| crystal | symmetry | case | experiment | functional | remark | theoretical E<sub>g</sub> [eV] |
|---|---|---|---|---|---|---|
| (1 0 0) IrBa<sub>3</sub>O<sub>7</sub> surface | P4/mbm, #127 | 11.6 Å film | - | DFT (LDA) | - | 0.0 |
| (0 0 1) Ga<sub>2</sub>PtCa surface | Cmcm, #63 | 6.9 Å film | - | hybrid DFT (HSE06) | - | 0.0 |
| Al<sub>2</sub>PdNi | P2<sub>1</sub>, #4 | - | - | hybrid DFT (HSE06) | - | 0.0 |
| Sc4InSnC2 | P-6m2 | (11-20) surface, 6.6 Å film | - | vdW-DF3-opt2 | - | 0.0 |
| (112̄0)-oriented RaSnF₆ surface | R3̄, #148 | 11.3 Å slab | - | hybrid DFT (HSE06) | - | 7.4 |
| RuCu5 | C2/m | (100) surface, 15.4 Å film | - | hybrid DFT (HSE06) | - | 0.0 |
| (1 1 0) AlAg<sub>2</sub>La<sub>8</sub> surface | C2/m, #12 | 14.8 Å film | - | DFT (PBEsol) | - | 0.0 |
| (1 1 0) NbN surface | I4<sub>1</sub>md, #109 | 7.1 Å film | bulk NbN (δ, cubic, Fm-3m): band gap 0 eV (a metal, no gap) | hybrid DFT (HSE06) | - | 0.5 |
| CuPtZr<sub>4</sub> | I422, #97 | - | - | DFT (r2SCAN) | - | 0.0 |
| SnNi<sub>5</sub>As<sub>2</sub> | - | (001) film, about 11 Å thick (on the ordered crystal's own axes) | - | AM05 | - | 0.0 |
| Sr2Cu2CoO2S2 | I4/mmm | (100) surface, 5.7 Å film | - | hybrid DFT (HSE06) | doubtful | 1.0 |
| Zr6N2O | Pnnm | (001) surface, 9.7 Å film | - | HISS | - | 0.0 |
| Mo<sub>4</sub>C<sub>3</sub> | R3m, #160 | - | - | DFT (r2SCAN) | - | 0.0 |
| Ga<sub>3</sub>AuLa<sub>3</sub>Ge<sub>2</sub> | P-62m, #189 | - | - | N12 | - | 0.0 |
| LiO | P4<sub>2</sub>/mnm, #136 | - | LiO (P63/mmc): optical gap 3.0 eV (powder, 295 K, UV/Vis diffuse reflectance) | DFT (PBEsol) | - | 3.1 |
| NiO2 | R-3m | - | - | HSE12 | - | 3.1 |
| (11-20) CuSrAs surface | P-6m2, #187 | 4.2 Å film | - | DFT (r2SCAN) | - | 0.5 |
| InIr<sub>4</sub>Sc<sub>5</sub> | P4/mmm, #123 | - | - | HSE12s | - | 0.0 |
| Ni6Zn2N | Fm-3m | (111) surface, 4.2 Å film | - | hybrid DFT (HSE06) | - | 0.0 |
| (1 0 0) AlGa<sub>3</sub>La surface | I4mm, #107 | 4.5 Å film | - | HSEsol | - | 0.0 |
| (0 0 1) FeMnB<sub>3</sub> surface | Cmcm, #63 | 10.3 Å film | - | DFT (r2SCAN) | - | 0.0 |
| Ti4SnBiN2 | P-6m2 | (11-20) surface, 8.0 Å film | - | HSE12 | - | 0.0 |
| Cd2ZnSeTe2 | I-4m2 | (100) surface, 4.4 Å film | - | hybrid DFT (HSE06) | - | 2.6 |
| (11-20) InAgSe<sub>2</sub> surface | R-3m, #166 | 3.9 Å film | bulk InAgSe2 (I-42d): band gap 1.2 eV (polycrystal, 295 K, optical transmittance) | hybrid DFT (HSE06) | - | 3.3 |
| (1 0 0) Ni<sub>8</sub>PtCo<sub>4</sub> surface | C2/m, #12 | 3.9 Å film | - | hybrid DFT (HSE06) | - | 0.0 |
| AlLa<sub>6</sub>Sb<sub>2</sub> | - | (10-10) film, about 7 Å thick (on the ordered crystal's own axes) | - | BLYP | - | 0.0 |
| (0 1 0) Zn<sub>2</sub>ZrSc surface | Cmcm, #63 | 14.0 Å film | - | DFT (r2SCAN) | - | 0.0 |
| (1 1 0) Ni<sub>2</sub>PtFeMn<sub>2</sub> surface | P4mm, #99 | 3.8 Å film | - | hybrid DFT (HSE06) | - | 0.0 |
| Ca3V2O8 | R-3m | - | Ca3V2O8 (R3c): optical gap 3.5 eV (fundamental absorption boundary, optical absorption) | hybrid DFT (HSE06) | - | 5.1 |
| (0 1 0) VNaCs<sub>2</sub>O<sub>4</sub> surface | P2<sub>1</sub>/m, #11 | 9.2 Å film | - | DFT (r2SCAN) | - | 4.0 |
| (10-10) PdHfAs surface | P-62m, #189 | 11.5 Å film | - | hybrid DFT (HSE06) | - | 0.0 |
| W<sub>4</sub>Nb | C2/m, #12 | - | - | hybrid DFT (HSE06) | - | 0.0 |